1. AlN, under biaxial strain of -2% in the (0001) plane: PBEsol calculated band gap 4.40 eV; vs experiment: unstrained AlN (adamantine, P63mc): band gap 6.2 eV (300 K)
2. tetragonal TaRu2Al in P4/mmm, #123: PBEsol calculated band gap 0.00 eV
3. tetragonal BaO2 in I4/mmm, -2.4% biaxial strain in the (001) plane: PBEsol calculated band gap 2.21 eV
4. cubic ReO3, +2.4% (001) biaxial strain, out-of-plane dimension fixed: PBEsol calculated band gap 0.00 eV; vs experiment: unstrained ReO3 (Pm-3m): band gap 0 eV (metallic, no gap)
5. zinc-blende AlAs in F-43m, at 6 GPa: HSE06 calculated band gap 2.01 eV; vs experiment: AlAs (F-43m) at ambient pressure: band gap 2.16 eV (298 K)
6. hexagonal BaAlSi in P-6m2, #187, keeping the BaAlGe lattice: PBE calculated band gap 0.00 eV
7. hexagonal BN in P-6m2, #187: GW (G0W0 from PBE) calculated band gap 5.96 eV; vs experiment: optical gap 6.04 eV (deep-UV cryogenic micro-photoluminescence of the exciton)
8. hexagonal La2O2S in P-3m1, #164: HSE06@PBE calculated band gap 4.25 eV